Calculated properties

According to DFT-r2SCAN, CaZnPH [P63mc] has a volume of 17 Å³/atom. At the DFT-HSE06 level, a neutral Cl self-interstitial in Cl<sub>6</sub>Cs<sub>2</sub>Th [No. 164] (27-atom cell) shows a calculated widest gap near the Fermi level of 5.050 eV, a calculated gap between filled and empty levels of 0.721 eV, a net spin moment of the cell of 1 μB and a largest spin moment on one atom of 0.414 μB. At the DD-r²SCANH level, Se at the Zn position in wurtzite OZn (1 in 18) shows a calculated widest gap near the Fermi level of 2.628 eV and a calculated gap between filled and empty levels of 2.628 eV. In experiments on undoped OZn (P63mc), the band gap is 3.3 eV (298 K). According to DFT (LDA), the O<sub>4</sub>TiV(001) surface [No. 51] (9.4 Å film) has a net moment of 0.2 μB/atom. According to MS-PBEl, a neutral N-on-P antisite defect in AlGa<sub>4</sub>N<sub>4</sub>P [No. 44] (50-atom cell, from the pure elements) (remark: doubtful: it includes the strain energy of another functional's geometry) has a defect formation energy of -1.8 eV. According to PBEsol+DMFT, W3Cr [Fm-3m] has a calculated band gap of 0.0 eV. According to DFT (LDA), the FeSi<sub>2</sub>Zr<sub>2</sub>(100) surface [No. 127] (12.3 Å film) has a calculated band gap of 0.0 eV. At the DFT-r2SCAN level, a sheet of PtSe<sub>4</sub>Sn shows an electron affinity of 4.7 eV. At the DFT-HSE06 level, As<sub>4</sub>Ga<sub>2</sub>Sr<sub>3</sub> [No. 15] shows a calculated widest gap near the Fermi level of 1.357 eV and a calculated gap between filled and empty levels of 1.357 eV. At the DFT-HSE06 level, Ta substituting for Al in WAlO4 [C2/m] (1 in 6) (remark: doubtful: it includes the strain energy of another functional's geometry) shows a substitution energy of 2.1 eV. At the DFT-HSE06 level, the CoPdPt<sub>2</sub>(110) surface [No. 123] (3.8 Å film) (remark: doubtful: the run may have ended in a false, metastable or unconverged electronic or spin state) shows a work function of 5.2 eV. At the HSEsol level, Sn at the Si position in C<sub>2</sub>SiTi<sub>2</sub>W [No. 194] (1 in 8) shows a density of states within about 0.4 eV of the Fermi level of 0.354 states/eV per atom. At the DFT-HSE06 level, Cs2CeIBr5 [Cm] shows an energy of mixing from Cs2CeBr6 and Cs2CeI6 in the P-3m1 structure of 3.157 meV/atom. At the DFT (LDA) level, the PtSeTe(010) surface [No. 11] (9.8 Å film) (remark: doubtful: it includes the strain energy of another functional's geometry) shows a surface energy of 1.2 J/m2. At the DFT-PBEsol level, a neutral Cd vacancy (site 8 of 8) in ordered CdS<sub>0.125</sub>Se<sub>0.875</sub> [No. 156] (48-atom cell, from the pure elements) shows a defect formation energy of 3.8 eV. At the DFT (LDA) level, a sheet of CdMn2Br6 [C2/m] (2 layers) shows an ionization energy of 6.1 eV. According to r²SCAN+D3(BJ), 6H-PbI2 [P3m1] has a volume of 43 Å³/atom. Measurements on it find a volume of 41.84 Å³/atom (diffraction). At the DFT-PBEsol level, CFe<sub>2</sub>V [No. 33] shows an energy of formation of -0.3 eV/atom. According to MACE-MPA-0 (machine-learned potential), Sr4BiSbO [Cmcm] has a bulk modulus of 40 GPa. At the DFT-HSE06 level, Ca2Sc3InO8 [Cm] shows a density of 4.516 g/cm³, a mean distance to the nearest neighbour of 2.121 Å, a lattice constant a of 10.33 Å, a lattice constant b of 3.130 Å, a lattice constant c of 10.41 Å and a β of the conventional cell of 90.21 °. At the DFT (LDA) level, S substituting for O in CaCu3O4 [Cmmm] (12.5% S) shows a net spin moment of the cell of 0.000 μB and a largest spin moment on one atom of 0.001 μB. At the r²SCAN+rVV10+SOC level, the Rh<sub>2</sub>RuZr<sub>3</sub>(10-10) surface [No. 164] (4.0 Å film) shows a work function of 3.6 eV. At the TM level, a neutral Si-on-Zn antisite defect in BaGeSiZn<sub>2</sub> [No. 107] (25-atom cell, from the pure elements) (remark: doubtful: it includes the strain energy of another functional's geometry) shows a defect formation energy of 0.8 eV. According to r²SCAN+SOC, the Li<sub>3</sub>Ni<sub>2</sub>O<sub>6</sub>Sb(010) surface [No. 12] (4.5 Å film) (remark: doubtful: it includes the strain energy of another functional's geometry) has a surface energy of 1.5 J/m2. At the DFT-r2SCAN level, ordered Ba<sub>3</sub>Sn<sub>0.5</sub>Ge<sub>0.5</sub>O [No. 225] shows a volume of 32 Å³/atom. At the DFT-PBEsol level, Ba3Pd4Zn4 [I-43m] shows a density of states within about 0.4 eV of the Fermi level of 0.559 states/eV per atom, a shear modulus (Hill average) of 23.25 GPa, a Young's modulus (Hill average) of 62.48 GPa, an elastic constant C11 of 99.37 GPa, an elastic constant C12 of 50.11 GPa and an elastic constant C44 of 22.38 GPa. According to DFT-r2SCAN, a neutral Pd-on-Cu antisite defect (next to 1 As, 5 Cu and 8 Pd) in AsCu<sub>3</sub>Pd<sub>4</sub> [No. 139] (32-atom cell) has a density of states within about 0.4 eV of the Fermi level of 0.398 states/eV per atom. At the DFT-HSE06 level, a neutral Sn vacancy (next to 3 Au and 1 Cu) in Au<sub>4</sub>CuInSn<sub>6</sub> [No. 1] (24-atom cell) shows a density of states within about 0.4 eV of the Fermi level of 0.357 states/eV per atom. According to DFT-PBEsol, AlFe<sub>2</sub>Hf [No. 71] has a longitudinal speed of sound in a polycrystal of 5.703 km/s, a transverse speed of sound in a polycrystal of 3.210 km/s and an elastic Debye temperature of 450.2 K. At the DFT-PBEsol level, the Hf<sub>4</sub>MoPd(110) surface [No. 123] (9.4 Å film) shows a surface energy of 2.0 J/m2. According to DFT-r2SCAN, the AsCrRh(10-10) surface [No. 189] (16.6 Å film) (remark: not the ground state) has a net moment of 1.3 μB/atom. According to DFT-PBEsol, a (110) film of AgInLaSr (about 8 Å thick, with Ga for the outermost In) has a work function of 3.0 eV.